DFT results

- tetragonal CuHg$_2$GaS$_4$ (I$\bar{4}$, #82): HSE calculated bandgap 1.0 eV
- SrSmAl4 (F-43m): r2SCAN with the coupling to phonons electronic specific heat coefficient γ calculated with r2SCAN 8.54 mJ/(mol K²)
- Tl2CeCu2S4 (C2/m), wavelength: 850, thickness: 1500, diameter: 30, bias: 3, gap: HSE06, bands: hse06: a photodiode's simulation (drift-diffusion, with HSE06's gap and carriers and r2SCAN's spectrum) (remark: for evenly absorbed light, since the calculation absorbs none) photodiode 3 dB bandwidth 0.0411 GHz, photocurrent density at saturation 17.5 A/cm²
- rhombohedral Y$_3$ScO$_6$ (R$\bar{3}$, #148): r2SCAN+rVV10 ΔE$_f$ -3.9 eV/atom
- orthorhombic Ca$_3$PdSi$_3$(011) surface (Cmcm, #63): r²SCAN work function Φ 2.5 eV
- monoclinic Sn$_2$SiTe$_6$ (C2/c, #15): r2SCAN+rVV10 shear modulus 9 GPa, Young's modulus E 23 GPa
- MgHf3N4 (Pm-3m): r²SCAN degree of current spin polarization (negative when minority-spin dominated) 0.00 %, ħω_p (minimum over directions) 6.71 eV, maximum plasma frequency over all directions 6.71 eV, resistivity scaling figure of merit ρ$_0$ × λ 12.8 10⁻¹⁶ Ω m², resistivity–mean free path product along the most favorable axis 12.8 10⁻¹⁶ Ω m², highest ρλ among the transport axes 12.8 10⁻¹⁶ Ω m²
- CsAl(SeO4)2 (P-3): strained cells' levels (r2SCAN, without spin-orbit coupling) electron deformation potential 1.7 eV
- monoclinic Zn$_2$Si$_2$As$_3$P (C2, #5): HSEsol ΔE$_f$ -0.3 eV/atom
- tetragonal BaCuSF(101) surface (P4/nmm, #129): r²SCAN surface energy per unit area 0.5 J m-2
- defect chalcopyrite HgGa2Te4 (I-4): HSE calculated smallest direct band-gap energy E$_g$,dir 1.47 eV
- InSb3Te6 (P21/m): HSE06, with r2SCAN's spin-orbit correction calculated photodiode band gap 0.43 eV
- orthorhombic TlMnCl$_3$(120) surface (Pnma, #62): r²SCAN surface energy per unit area 0.2 J m-2
- MgScAlO4 (R3m), temperature: 300: Boltzmann equation in the hybrid HSE06 direction-averaged lattice thermal conductivity κ$_{lat}$ at 300 K from the HSE06 phonon BTE 24.40 W/(m·K), smallest eigenvalue of κ$_{lat}$ (HSE06, phonon BTE, T = 300 K) 19.39 W/(m·K), κ$_{ph}$ anisotropy ratio (max/min, 300 K, HSE06-BTE) 1.39, mean frequency-normalised phonon linewidth at 300 K from HSE06 Boltzmann transport 1.34 %, coherence (tunnelling) conductivity normalised to total κ$_L$ at 300 K (HSE06 + BTE) 1.40 % [observed: MgScAlO4 (R-3m): thermal conductivity = 6.2 W/(m K) (295 K, dc heated bar)]
- tetragonal Sr$_4$CaSi$_3$ (I4/mcm, #140): r2SCAN, from the Fermi surface mean plasma frequency 0.48 eV
- alpha-Zn$_2$V$_2$O$_7$ (C2/c, #15): r2SCAN+rVV10 net magnetization 0.0 μ_B/atom
- tetragonal Sn$_4$SbTe$_3$(105) surface (I4/mmm, #139): r2SCAN+rVV10 surface energy per unit area 0.4 J m-2
- orthorhombic Sc$_4$Sb$_3$S (Cmmm, #65): GGA-PBEsol density ρ 5.30 g/cc, E$_{hull}$ (compound itself excluded from the hull) 57 meV per atom, N(E$_F$) 0.33 per eV per atom
- trigonal Ru$_3$ZnSi$_2$ (P$\bar{3}$m1, #164): r2SCAN, with independent particles extinction coefficient κ of the film at a wavelength of 193 nm 1.19, n$_{film}$(193 nm) 2.55, thickness needed to block 193 nm light to OD 3 87 nm
- SrMnO3 (Pm-3m): r2SCAN+U net magnetization 0.0 μ_B/atom
- B2 NiSi (Pm$\bar{3}$m, #221): r²SCAN shear modulus 28 GPa, Young's modulus E 79 GPa [observed: NiSi (Pnma): Young's modulus = 132 GPa (average for polycrystalline thin film)]
- BiGeTe3 (P-31m): r2SCAN+rVV10 net magnetization 0.0 μ_B/atom
- Dy2Pt2O7 (Fd-3m): r²SCAN κ$_L$ along a at 300 K (BTE, r2SCAN) 17.06 W/(m·K), κ$_L$ along b at 300 K (r2SCAN, phonon BTE) 17.06 W/(m·K), c-axis lattice thermal conductivity at 300 K from the Boltzmann transport equation with r2SCAN 17.06 W/(m·K), Λ at κ$_{cum}$/κ$_L$ = 0.5 (r2SCAN phonon BTE, 300 K) 201.8 nm, mean κ$_{lat}$ at 300 K with no phonon–isotope scattering (r2SCAN phonon BTE) 17.14 W/(m·K), relative weight of four-phonon processes in the scattering of heat-conducting phonons at 300 K (r2SCAN Boltzmann transport) 4.8 %
- chalcopyrite BeGeAs$_2$: an optimally tuned hybrid (PBE-based) tuned percentage of short-range HF exchange 25.6 %, spread Ω of the Wannier function used in the optimal tuning 2.98 Å²